Simulation summary

Calculations on triclinic C₈H₈O₂Te₂ (P1̄, No. 2) with r²SCAN+D4 (remark: doubtful: it includes the strain energy of another functional's geometry) yield a ΔE_f of -0.1 eV per atom. Calculations on InGa4P2As3 (Imm2) with PET-MAD-S 1.6 (machine-learned potential) yield a G_VRH of 40.31 GPa, a Hill-averaged Young's modulus of 100.4 GPa, a VRH Poisson's ratio of 0.245, a hardness (Vickers, empirical estimate) of 6.087 GPa, a longitudinal acoustic velocity (polycrystalline average) of 4.900 km/s and a transverse elastic wave velocity in the polycrystal of 2.849 km/s. Calculations on Ti2AlC MAX phase (P63/mmc) (+4.5% biaxial strain in the (10-10) plane, other dimensions held) with DFT-r2SCAN yield an electronic DOS in a window of about ±0.2 eV centered on the Fermi energy of 0.334 states/eV per atom, an energy relative to the unstrained structure of 57.85 meV per atom and an average in-plane stress (tensile positive) of 13.29 GPa. With DFT-r2SCAN, we obtain for tetragonal Nb₈Ni (I4/mmm, No. 139) a density of 8.606 g/cc, a mean nearest-neighbour distance of 2.781 Å, a lattice parameter a of 9.632 Å, a c of 3.336 Å and an average nearest-neighbor distance at the 8-coordinate Ni site of 2.772 Å. Calculations on NbS (P-6m2) (-0.75% uniaxial strain along [1-100]) with rev-vdW-DF2 yield a V/N of 16 Å³/atom. In the lab, unstrained NbS (P-6m2) shows a volume of 15.55 Å³/atom (diffraction). Calculations on tetragonal AgAlGeS₄ (I4̄, No. 82) with DFT-r2SCAN yield a V/N of 23 Å³/atom. With DFT (LDA), we obtain for W2CoPtNi2 (P4mm) an elastic constant C13 of 230.3 GPa, an elastic constant C33 of 384.6 GPa, an elastic constant C44 of 160.8 GPa, a max. atomic spin moment m_s of 0.680 Bohr magnetons, a magnetocrystalline anisotropy energy (positive for an easy axis) of -0.029 meV per atom and a magnetocrystalline anisotropy energy per unit volume (positive values favor an easy axis) of -0.365 MJ/m³. Calculations on Sc2AlGaN4 (Pm) (at 5 GPa) with DFT (LDA) yield a theoretical bandgap of 1.6 eV. Calculations on monoclinic Y₄CuO₇ (C2/m, No. 12) with DFT-PBEsol (remark: without LO-TO splitting) yield a top zone-centre optical mode of 603 1/cm. Calculations on triclinic BaLi₂GeSSe₃ (P1, No. 1) with DFT-HSE06 yield a theoretical bandgap of 2.5 eV. Calculations on orthorhombic Bi2Se3 (Pnma) (+0.75% shear strain between [010] and [001]) with GFN1-xTB (tight binding) (remark: doubtful: it relaxed to a cell whose proportions differ from the given one's by over 8%) yield an energy relative to the unstrained structure of 0.195 meV per atom and a shear stress of 0.331 GPa. With DFT (LDA), we obtain for monoclinic RbInI₄O₁₂ (C2, No. 5) (remark: doubtful: it includes the strain energy of another functional's geometry) a ΔE_f of -0.7 eV per atom. Calculations on orthorhombic TaV₂P₃ (Immm, No. 71) (at 3 GPa) with SCAN yield an electronic DOS in a window of about ±0.2 eV centered on the Fermi energy of 0.789 states/eV per atom. With MACE-MPA-0 (machine-learned potential), we obtain for tetragonal BaPd₂Sb₂ (I4/mmm, No. 139) a ΔE_f of -0.8 eV per atom. Calculations on tetragonal La₂Rh₄FeP₃ (P4̄m2, No. 115) with DFT-PBEsol (remark: without LO-TO splitting) yield a top zone-centre optical mode of 386 1/cm. With DFT-HSE06, we obtain for Sc2FeGa4Sn2 (I4/mmm) a V/N of 19 Å³/atom.